beta-indium monoselenide in P63/mmc, Na(In) center, 1/16 substitution by r2SCAN+D3(BJ) => lattice constant a 4.061 Å, lattice constant c 16.73 Å, mean distance from the doped site to its 4 nearest neighbours 3.061 Å, change in volume per atom 0.226 %
Nb5Si4 in P63/mcm, As(Si) center (8-fold site), 1/16 substitution by DFT-HSE06 => substitution energy 0.59 eV
RbGeVCl6 in P312 by HLE16 => net moment 0.22 μB per atom
(311)-oriented Ag3Te surface in Pm-3m, 7.7 Å slab by MS-PBEl (remark: doubtful: it includes the strain energy of another functional's geometry) => surface energy 0.24 J/m²
Pb4Sn2S3Se3 in P1, Ga(Pb) center (site 4 of 4), 1/8 substitution by DFT-HSE06 (remark: doubtful: it includes the strain energy of another functional's geometry) => substitution energy 0.93 eV
H2CuFe2As2O10 in P-1, P(As) center, 1/4 substitution by PBEsol+DMFT (remark: not the ground state) => largest lasting moment of a d shell in the paramagnet 4.726 μB, largest instantaneous moment of a d shell 4.752 μB
Y2Pt2Sn in P4/mbm, Fe(Pt) center, 1/12 substitution by PBEsol+DMFT => largest lasting moment of a d shell in the paramagnet 2.088 μB, largest instantaneous moment of a d shell 2.442 μB
CdSnAsSb in R3m, Zn substituting for Cd, 1 in 7 by SevenNet-l3i5 (machine-learned potential) => substitution energy -0.14 eV
(010)-oriented Sc2Mn2Ga2C surface in C2/m, 4.9 Å slab by DFT-r2SCAN => density of states within about 0.2 eV of the Fermi level 0.559 states/eV per atom, spin polarisation near the Fermi level 3.39 %, largest spin moment on one atom 3.333 μB
(100)-oriented Zr2Ta2WC5 surface in C2/m, 9.2 Å slab by DFT-r2SCAN => mean distance to the nearest neighbour 2.106 Å, distance between the film's outermost nuclei 7.968 Å, shortest distance between two atoms 1.882 Å
Ni5Pt3Pd6Al2 in C2 by DFT-r2SCAN => volume 13.5 Å³ per atom
SrPtCuAl5 in Imm2 by DFT-r2SCAN => lattice constant a 4.079 Å, lattice constant b 7.291 Å, lattice constant c 9.903 Å
Rb2MgMnF6 in Fm-3m by mBEEF => calculated widest gap near the Fermi level 4.522 eV, calculated gap between filled and empty levels 4.522 eV
(100)-oriented Ag2CuSbTe4 surface in I-42m, 15.5 Å slab by DFT-r2SCAN => surface energy 0.38 J/m²
(11-20)-oriented Mg2BiN surface in R-3m, 9.9 Å slab by DFT-r2SCAN => mean distance to the nearest neighbour 2.313 Å, distance between the film's outermost nuclei 8.542 Å, shortest distance between two atoms 1.988 Å
Cd2GeAs4 in Pnma, Sb(Cd) center, 1/8 substitution by DFT-PBEsol (remark: doubtful) => substitution energy 1.17 eV
FrInO2 in I-42d by DFT-r2SCAN => mean electron mass 0.28 electron masses
BaSn3 in P63/mmc by DFT-r2SCAN => lattice constant a 7.367 Å, lattice constant c 5.528 Å, density 6.308 g/cm³, mean distance to the nearest neighbour 3.207 Å, shortest distance between two atoms 3.043 Å [experimental value: a = 7.228, c = 5.469 Å (120 K, diffraction)]
(11-20)-oriented BaPt3 surface in R-3m, 4.5 Å slab by PET-OMat-S (machine-learned potential) => surface energy 1.18 J/m²
ZrTiNb2N4 in P3m1, P(N) center (next to 3 Nb and 3 Ti), 1/16 substitution by DFT-r2SCAN => substitution energy 3.27 eV
NaLi5O6 in R32 by OFR2 (remark: doubtful: the cell and its end members may not have kept one structure) => energy of mixing from LiO and NaO in the P-6m2 structure 55.61 meV/atom
TiCoSi4 in R-3m, (11-20) surface, 9.0 Å film by DFT (LDA) => work function 4.65 eV
Pd2NiSb6 in P-31m by MACE-MPA-0 (machine-learned potential) => energy of formation -0.23 eV per atom
LaRh2Cu4 in I4/mmm by DFT-r2SCAN => density of states within about 0.4 eV of the Fermi level 0.728 states/eV per atom
Mn2FePt2Ni7 in Cmmm, neutral Ni vacancy (next to 2 Fe, 2 Mn and 8 Ni), 24-atom cell, from the pure elements by DFT-r2SCAN => defect formation energy 2.11 eV
Cs2Rb2HgBi2 in R-3m, (11-20) surface, 15.9 Å film by MS0 => electron affinity 2.22 eV
(11-20)-oriented Ba2AuCu surface in R3m, 11.4 Å slab by mBEEF => work function 2.57 eV
SrPdAgAs2 in P4/nmm by PET-OMat-S (machine-learned potential) => elastic constant C44 29.25 GPa, Poisson's ratio (Hill average) 0.343, longitudinal speed of sound in a polycrystal 3.918 km/s, transverse speed of sound in a polycrystal 1.914 km/s, elastic Debye temperature 230.2 K
Ca4IrO6 in R-3c, Zr substituting for Ca (6-fold site), 1 in 16 by DFT-HSE06 (remark: doubtful: it includes the strain energy of another functional's geometry) => substitution energy -3.35 eV
(010)-oriented MgCoGa2 surface in P21/c, 10.7 Å slab by HISS => calculated band gap 0.00 eV
rubidium calcium chloride (RbCaCl3) in R3c, (11-20) face, 11.3 Å slab by BEEF-vdW => ionization potential 7.31 eV
BaCaSb in P4/nmm by MACE-MPA-0 (machine-learned potential) => bulk modulus 25 GPa